DFT results

PET-OMat-S (machine-learned potential) gives HfSiC$_{2}$ (space group P3m1, trigonal) an atomic volume of 13.3 Å3/atom. DFT (PBE) predicts that Mn$_{3}$Co$_{2}$O$_{5}$ (space group R$\bar{3}$m, rhombohedral) has a unit-cell edge length a of 3.114 Å, a c lattice constant of 36.27 Å, a mass density of 5.931 g/cm³ and a mean nearest-neighbour distance of 2.154 Å. PBE+D3(BJ) gives Al4Te2SeS (space group P3m1) a hole effective mass (harmonic mean over directions) of 0.381 m₀. DFT (r2SCAN) predicts that BSbO$_{4}$ (space group I4$_{1}$/amd, tetragonal) (remark: doubtful: it includes the strain energy of another functional's geometry) has a heat of formation of -1.86 eV/atom. DFT (PBE) predicts that a sheet of MgZnCl4 has an E$_{vac}$ − E$_{CBM}$ of 3.44 eV. DFT (PBE) predicts that HfZrSi$_{2}$O$_{8}$ (space group Pm, monoclinic) has an atomic volume of 10.4 Å3/atom. DFT (PBEsol) gives manganese monotelluride (space group I$\bar{4}$m2, tetragonal) a unit-cell edge length a of 4.402 Å, a c lattice constant of 6.044 Å, a mass density of 5.176 g/cm³, a mean nearest-neighbour distance of 2.670 Å, a shortest bond length from Te to its first coordination sphere of 2.670 Å and a distance from tellurium to the furthest atom in its first coordination sphere of 2.670 Å. In the lab, MnTe (hexagonal, P63/mmc) shows a density of 6 g/cm³ (298 K). DFT (PBEsol) gives SrSnS$_{3}$ (space group Pnma, orthorhombic) (+1.5% [100] uniaxial strain) a distance from tin to the furthest atom in its first coordination sphere of 2.625 Å and an average strain perpendicular to the loading direction of -0.474 %. DFT (r2SCAN) gives an isolated sheet of manganese diiodide an E$_{vac}$ − E$_{CBM}$ of 3.82 eV. DFT (r2SCAN) gives TlInP$_{2}$ (space group R3m, rhombohedral) (under biaxial strain of +1% in the (11$\bar{2}$0) plane) an energy relative to the unstrained structure of 1.947 meV/atom and a mean in-plane stress (negative in compression) of 1.173 GPa. Tersoff (force field) gives zinc-blende GaAs (space group F-43m) (+3% biaxial strain in the (001) plane) an atomic volume of 23.4 Å3/atom. In experiments on unstrained GaAs (F-43m), the volume is 22.59 Å³/atom (diffraction). PET-MAD-S 1.6 (machine-learned potential) gives Pb2Hg3S5 (space group I-4m2) an atomic volume of 29.5 Å3/atom. DFT (PBEsol) gives alpha-NaH$_{2}$N (space group Fddd, orthorhombic) a lowest zone-centre optic mode frequency (negative when imaginary) of -43.23 cm⁻¹, a mean electronic dielectric constant ε$_{∞}$ of 2.653 and a polarization-averaged long-wavelength refractive index of 1.629. DFT (PBEsol) gives CaLaAlO$_{4}$ (space group I4mm, tetragonal) an average electron effective mass of 0.63 m₀. DFT (r2SCAN) gives Ga$_{3}$Al$_{3}$N$_{3}$As$_{2}$P (space group P31m, trigonal) (under biaxial strain of -3.6% in the (0001) plane) a calculated E$_{gap}$ of 0.00 eV. MACE-MPA-0 (machine-learned potential) gives Hf$_{3}$N$_{2}$O$_{3}$ (space group Cmcm, orthorhombic) (at p = 6 GPa) an atomic volume of 13.7 Å3/atom. PET-OMAD-S (machine-learned potential) gives Pb6SSe2Te3 (space group C2) an atomic volume of 30.4 Å3/atom. SevenNet-l3i5 (machine-learned potential) predicts that HfZrO4 (space group P-4m2) has an atomic volume of 11.5 Å3/atom. DFT (PBE) predicts that Pb3Zr2O7 (space group I4/mmm) (at 6 GPa) has a hole effective mass (harmonic mean over directions) of 0.492 m₀. WC gives GeSiO$_{4}$ (space group P6$_{3}$, hexagonal) (at p = 12 GPa) an atomic volume of 14.0 Å3/atom. DFT (PBEsol) predicts that Ga2NSb (space group P3m1) (on the lattice of Ga2NAs) has a mean nearest-neighbour distance of 2.110 Å and an average Sb-site bond length (4 nearest neighbors) of 2.478 Å. LAK predicts that Hf$_{2}$TiTaO$_{8}$ (space group P2/m, monoclinic) has a net magnetic moment μ of 0.05 μB per atom. mBJ gives MgMn$_{2}$Se$_{3}$ (space group Cmcm, orthorhombic) a largest local spin magnetic moment μ$_{spin}$ of 4.285 Bohr magnetons. DFT (PBE) predicts that Ge3Si (space group P3m1) (-4.5% biaxial strain in the (0001) plane, other dimensions held) has a mean nearest-neighbour distance of 2.371 Å, a shortest bond length from Ge to its first coordination sphere of 2.358 Å and a distance from germanium to the furthest atom in its first coordination sphere of 2.449 Å. SevenNet-l3i5 (machine-learned potential) gives PbH2GeO4 (space group I-42d) a heat of formation of -1.30 eV/atom. DFT (PBEsol) gives Sr$_{2}$TiSnO$_{6}$ (space group P4/mmm, tetragonal) a mass density of 5.774 g/cm³, a mean nearest-neighbour distance of 2.120 Å, a unit-cell edge length a of 3.984 Å, a c lattice constant of 7.933 Å and an average Sr-site bond length (12 nearest neighbors) of 2.813 Å. PBE0 predicts that Sc$_{3}$InAl$_{2}$N$_{6}$ (space group C2, monoclinic) (-2% [001] uniaxial strain) has a calculated E$_{gap}$ of 3.13 eV. PET-OMat-S (machine-learned potential) gives Hf$_{3}$ZrN$_{4}$ (space group I4/mmm, tetragonal) (under biaxial strain of +2.4% in the (110) plane) an energy relative to the unstrained structure of 18.28 meV/atom and a mean in-plane stress (negative in compression) of 10.17 GPa. DFT (r2SCAN) gives Mg3ZnS4 (space group Pm-3m) (remark: without LO-TO splitting) a highest Γ-point phonon frequency of 316 cm⁻¹. WC predicts that niobium monophosphide (space group P$\bar{6}$m2, hexagonal) has a near-Fermi-level density of states (DOS, window half-width ≈ 0.2 eV) of 0.256 states/eV per atom and a mean Fermi speed of 3.110 10⁵ m/s. DFT-LDA gives InGa$_{3}$O$_{6}$ (space group R3, rhombohedral) (ε$_{biax}$ = +3% in the (0001) plane, all other strains zero) (remark: doubtful) an energy relative to the unstrained structure of 28.64 meV/atom. PET-MAD-S 1.6 (machine-learned potential) predicts that Ru (space group Fm-3m) has an atomic volume of 13.6 Å3/atom. As measured, Ru (P63/mmc) has a volume of 13.55 Å³/atom (diffraction).